Calculated properties

Q: What does vdW-DF3-opt2 give for ZrTiF4 (Pm)?
A: The energy relative to the composition-weighted average of TiF2 and ZrF2 in their R3m forms is 17.33 meV per atom.

Q: What does r²SCAN+rVV10 give for Pb5S2SeTe2 (C2/m) (remark: doubtful: it includes the strain energy of another functional's geometry)?
A: The enthalpy of formation is -0.61 eV per atom.

Task: estimate the SCAN+rVV10 result for NaRhTe2 (P-3m1).
Answer: electron band mass 0.21 m0

Q: What does GGA-PBEsol give for In5GaAs2Sb4 (C2)?
A: The Voigt–Reuss–Hill shear modulus is 22.98 GPa, the aggregate Young's modulus Y (VRH) is 59.37 GPa, the Poisson's ratio from the Hill-averaged bulk and shear moduli is 0.292, the empirically predicted hardness HV is 3.469 GPa, the speed of sound (longitudinal, polycrystalline) is 3.717 km s⁻¹ and the shear sound speed (polycrystalline) is 2.015 km s⁻¹.

Task: estimate the GGA-PBEsol result for B3N2P (I-4m2).
Answer: cell volume per atom 7.6 Å³/atom

Q: What does GGA-PBEsol give for W4Pd (Fmmm)?
A: The electronic density of states near the Fermi level (within about 0.2 eV) is 0.557 states/eV per atom.

Task: estimate the GGA-PBEsol result for In4SnGeS2 (I-4).
Answer: Voigt–Reuss–Hill shear modulus 18.11 GPa, aggregate Young's modulus Y (VRH) 48.02 GPa, highest phonon frequency at q = 0 for the cell used in the calculation 233.0 cm^-1, energy relative to the composition-weighted average of In2SnS and In2GeS in their I-42d forms 6.079 meV per atom, Poisson's ratio from the Hill-averaged bulk and shear moduli 0.326 and speed of sound (longitudinal, polycrystalline) 3.700 km s⁻¹

Q: What does GGA-PBEsol give for TlNaS (P4/nmm)?
A: The electron band mass is 0.25 m0.

Q: What does r²SCAN+D3(BJ) give for Mg2PN3 (Cmc21) (+1% uniaxial strain along [001])?
A: The strain energy is 0.508 meV per atom and the stress along the uniaxial loading direction (positive for tension) is 1.527 GPa.

Q: What does GGA-PBEsol give for ordered ZnSe0.25Te0.75 (R-3m)?
A: The density ρ is 6.970 g cm⁻³, the average distance from each atom to its closest neighbor is 2.755 Å, the a-axis length is 3.907 Å, the c-axis lattice parameter is 39.10 Å and the Zn-site bond length averaged over the 6 nearest neighbours is 2.784 Å.

Task: estimate the GGA-PBEsol result for CaCuNiP2 (I-4m2).
Answer: resistivity ρ at 300 K 12.2 μΩ-cm

Task: estimate the HSE result for Y2Rh6BC (Fm-3m).
Answer: cell volume per atom 14.2 Å³/atom

Q: What does PBEsol+SOC give for RbIrF6 (R-3m)?
A: The maximum site-projected spin moment is 0.615 μ_B and the magnitude of the largest atomic orbital magnetic moment is 0.215 μ_B.

Q: What does rev-vdW-DF2 give for Ba4Tl3InSb4 (Cm)?
A: The calculated energy band gap is 0.70 eV.

Task: estimate the GGA-PBEsol result for CsAlS2 (C2/c) (uniaxial [010] strain of +2.4%).
Answer: lowest zone-center optical phonon frequency (negative if imaginary) 36.60 cm^-1, orientationally averaged electronic relative permittivity εr,∞ 3.583 and long-wavelength refractive index n∞ averaged over polarisation directions 1.893

Task: estimate the HSE result for Pb3S2Se (P4/mmm).
Answer: calculated energy band gap 0.75 eV

Task: estimate the MACE-MPA-0 (machine-learned potential) result for ordered Mg0.5Zn0.5Se (P3m1) (remark: without LO-TO splitting).
Answer: ω_max(Γ) 272 cm^-1

Task: estimate the GGA-PBEsol result for CsCl-type TiAl.
Answer: electronic density of states near the Fermi level (within about 0.2 eV) 1.163 states/eV per atom and avg. Fermi velocity vF 2.722 10⁵ m/s

Task: estimate the EAM (force field) result for PdAu3 (I4/mmm).
Answer: cell volume per atom 16.4 Å³/atom

Task: estimate the DFT-LDA result for W3TaSe4Te4 (Pmm2).
Answer: electronic density of states near the Fermi level (within about 0.4 eV) 0.297 states/eV per atom

Task: estimate the GGA-PBEsol result for hexagonal CsMgCl3 (P63/mmc).
Answer: cell volume per atom 27.6 Å³/atom

Q: What does GGA-PBEsol give for Mg2BN2Br (C2/c) (under an applied pressure of 2 GPa)?
A: The lowest zone-center optical phonon frequency (negative if imaginary) is 59.70 cm^-1, the orientationally averaged electronic relative permittivity εr,∞ is 3.860 and the long-wavelength refractive index n∞ averaged over polarisation directions is 1.965.

Task: estimate the r²SCAN result for ordered Ga0.25Al0.75N (R3m) (ε_biax = +1% in the (0001) plane).
Answer: out-of-plane strain normal to (0001) -0.363 %

In experiments on NiB (Cmcm), the resistivity is 50 μΩ cm (295 K).
Task: estimate the GGA-PBEsol result for NiB (I41/amd).
Answer: basal-plane ρe-ph at 300 K 27.43 μΩ-cm, phonon contribution to the c-axis resistivity at 300 K 41.97 μΩ-cm, dimensionless electron–phonon coupling λel-ph 0.473 and electron mean free path (EMFP) at 300 K 3.874 nm